Computed values

formula & symmetry & functional & result & measured \\
\hline
trigonal BaSi2 & P-3m1 & DFT-PBEsol & elastic constant C33 76.43 GPa; elastic constant C44 53.98 GPa; Poisson's ratio (Hill average) 0.205; longitudinal speed of sound in a polycrystal 5.024 km/s; transverse speed of sound in a polycrystal 3.059 km/s; elastic Debye temperature 346.1 K & BaSi2 (Pnma): longitudinal speed of sound = 4.1 km/s (measured sound velocity), Debye temperature = 260 K \\
hexagonal ScPd2Ga & P6_3/mmc & DFT-PBEsol & elastic constant C33 196.2 GPa; elastic constant C44 31.59 GPa; Poisson's ratio (Hill average) 0.372; longitudinal speed of sound in a polycrystal 4.801 km/s; transverse speed of sound in a polycrystal 2.168 km/s; elastic Debye temperature 285.1 K & - \\
rhombohedral Cu3VSTe3 & R3m & DFT-PBEsol & elastic constant C33 60.22 GPa; elastic constant C44 21.84 GPa; highest zone-centre vibration of the computed cell 415.6 cm⁻¹; Poisson's ratio (Hill average) 0.257; longitudinal speed of sound in a polycrystal 3.492 km/s; transverse speed of sound in a polycrystal 1.997 km/s & - \\
trigonal Ti2HfCN2 & P-3m1 & DFT-PBEsol & elastic constant C33 498.9 GPa; elastic constant C44 208.6 GPa; Poisson's ratio (Hill average) 0.218 & - \\
tetragonal SrPt3Ga4 & P4/mmm & DFT-PBEsol & elastic constant C33 147.3 GPa; elastic constant C44 29.93 GPa; Poisson's ratio (Hill average) 0.399 & - \\
tetragonal Sc3Ir2Cu & P4/mmm & DFT-PBEsol & elastic constant C33 188.1 GPa; elastic constant C44 74.12 GPa; Poisson's ratio (Hill average) 0.299; longitudinal speed of sound in a polycrystal 4.832 km/s; transverse speed of sound in a polycrystal 2.587 km/s; elastic Debye temperature 338.9 K & - \\
tetragonal SrGa2S4 (strontium thiogallate) & I422 & hybrid DFT (HSE06) & elastic constant C33 118.3 GPa; elastic constant C44 21.20 GPa; Poisson's ratio (Hill average) 0.236; longitudinal speed of sound in a polycrystal 4.273 km/s; transverse speed of sound in a polycrystal 2.513 km/s; elastic Debye temperature 287.7 K & - \\
Pt2CuIn & P4/mmm & DFT-PBEsol & elastic constant C33 259.8 GPa; elastic constant C44 85.02 GPa; Poisson's ratio (Hill average) 0.340; longitudinal speed of sound in a polycrystal 4.344 km/s; transverse speed of sound in a polycrystal 2.140 km/s; elastic Debye temperature 289.0 K & - \\
tetragonal Ca2Ir4InGe3 & P-4m2 & HSEsol & elastic constant C33 219.5 GPa; elastic constant C44 37.73 GPa; Poisson's ratio (Hill average) 0.368 & - \\
tetragonal Ir3Rh5 & P4/mmm & DFT-PBEsol & elastic constant C33 526.8 GPa; elastic constant C44 234.3 GPa; Poisson's ratio (Hill average) 0.246; longitudinal speed of sound in a polycrystal 6.004 km/s; transverse speed of sound in a polycrystal 3.484 km/s; elastic Debye temperature 480.9 K & - \\
rhombohedral Ni2AgSn4 & R-3m & DFT-PBEsol & elastic constant C33 154.2 GPa; elastic constant C44 48.02 GPa; Poisson's ratio (Hill average) 0.307; longitudinal speed of sound in a polycrystal 4.206 km/s; transverse speed of sound in a polycrystal 2.219 km/s; elastic Debye temperature 274.6 K & - \\
trigonal Ti2CoNi2Si4 & P3m1 & DFT-PBEsol & elastic constant C33 276.9 GPa; elastic constant C44 61.14 GPa; Poisson's ratio (Hill average) 0.317; longitudinal speed of sound in a polycrystal 7.205 km/s; transverse speed of sound in a polycrystal 3.728 km/s; elastic Debye temperature 520.4 K & - \\